{"formula": "Bi6Ba5O18", "sg": "R-3, #148", "xc": "r²SCAN", "atomic volume [A^3/atom]": 16.1}
{"formula": "dipotassium ferrate", "sg": "Pnma, #62", "xc": "r2SCAN+U", "atomic volume [A^3/atom]": 16.2}
{"formula": "LuO4N", "sg": "I-4, #82", "xc": "r2SCANh", "atomic volume [A^3/atom]": 17.9}
{"formula": "Sn2Ir2Ba", "sg": "P21/c, #14", "xc": "r²SCAN", "atomic volume [A^3/atom]": 25.6}
{"formula": "Ru2BaB2", "sg": "I4/mmm, #139", "xc": "r²SCAN", "atomic volume [A^3/atom]": 18.1}
{"formula": "GaNaSi7", "sg": "C2/m, #12", "xc": "r²SCAN", "atomic volume [A^3/atom]": 19.9}
{"formula": "CuNaKAsS4", "sg": "I-4, #82", "xc": "r2SCAN+rVV10", "atomic volume [A^3/atom]": 22.5}
{"formula": "AuNi2Sc3SiSb2", "sg": "P3m1, #156", "xc": "r²SCAN", "atomic volume [A^3/atom]": 19.0}
{"formula": "Cu2SiTe3", "sg": "Pnma", "xc": "r2SCAN+rVV10", "atomic volume [A^3/atom]": 25.5}
{"formula": "tin ditelluride", "sg": "P-3m1, #164", "xc": "optB86b-vdW", "atomic volume [A^3/atom]": 31.1}
{"formula": "Ir2RuO6", "sg": "P42/mnm, #136", "xc": "r²SCAN", "atomic volume [A^3/atom]": 10.6}
{"formula": "Th2C3", "sg": "I-43d", "xc": "GGA-PBEsol", "atomic volume [A^3/atom]": 15.2}
{"formula": "WSnScBaO5N", "sg": "Cm, #8", "xc": "r²SCAN", "atomic volume [A^3/atom]": 13.9}
{"formula": "ditantalum pentoxide", "sg": "Pmmn, #59", "xc": "r²SCAN", "atomic volume [A^3/atom]": 13.8, "experiment": "Ta2O5 (Pmmm): volume 12.73 Å³/atom (diffraction)"}
{"formula": "NbC7", "sg": "P-43m", "xc": "r²SCAN", "atomic volume [A^3/atom]": 7.9}
{"formula": "SnY3LaSb3", "sg": "Pm-3m, #221", "xc": "r²SCAN", "atomic volume [A^3/atom]": 31.4}
{"formula": "titanium(IV) oxide", "sg": "C2/m, #12", "xc": "r²SCAN", "atomic volume [A^3/atom]": 12.5, "experiment": "TiO2 (P42/mnm): volume 10.40 Å³/atom (diffraction)"}
{"formula": "MoO2H", "sg": "R3m, #160", "xc": "r2SCAN+U", "atomic volume [A^3/atom]": 10.5}
{"formula": "RhCr3AlO12", "sg": "R-3, #148", "xc": "r2SCAN+U", "atomic volume [A^3/atom]": 14.1}
{"formula": "SnZnK2Se4", "sg": "I-42m, #121", "xc": "r²SCAN", "atomic volume [A^3/atom]": 27.6}
{"formula": "GeSi2", "sg": "I-4m2, #119", "xc": "r2SCAN+rVV10", "atomic volume [A^3/atom]": 20.8}
{"formula": "GeSi15C16", "sg": "I-43m, #217", "xc": "HSE", "atomic volume [A^3/atom]": 10.4}
{"formula": "Pb2Te3", "sg": "C2/c, #15", "xc": "r2SCAN+rVV10", "atomic volume [A^3/atom]": 34.2}
{"formula": "CaB2C14", "sg": "Fmm2, #42", "xc": "r²SCAN", "atomic volume [A^3/atom]": 11.5}
{"formula": "CoSbSe", "sg": "Pbca, #61", "xc": "r²SCAN", "atomic volume [A^3/atom]": 18.3}
{"formula": "MoSc2GeC", "sg": "Cmcm, #63", "xc": "r²SCAN", "atomic volume [A^3/atom]": 15.8}
{"formula": "NiMg15O16", "sg": "R-3m, #166", "xc": "r2SCAN+U", "atomic volume [A^3/atom]": 9.3}
{"formula": "Zn3Li", "sg": "Pnma, #62", "xc": "r²SCAN", "atomic volume [A^3/atom]": 14.0}
{"formula": "SiB", "sg": "P63/mmc", "xc": "r²SCAN", "atomic volume [A^3/atom]": 10.3}
{"formula": "delafossite AgLuO2", "sg": "R-3m, #166", "xc": "r²SCAN", "atomic volume [A^3/atom]": 15.6}
{"formula": "RuScNOF6", "sg": "Cm, #8", "xc": "optB86b-vdW", "atomic volume [A^3/atom]": 15.6}
{"formula": "AlTa2C MAX phase", "sg": "P63/mmc, #194", "xc": "r²SCAN", "atomic volume [A^3/atom]": 14.3}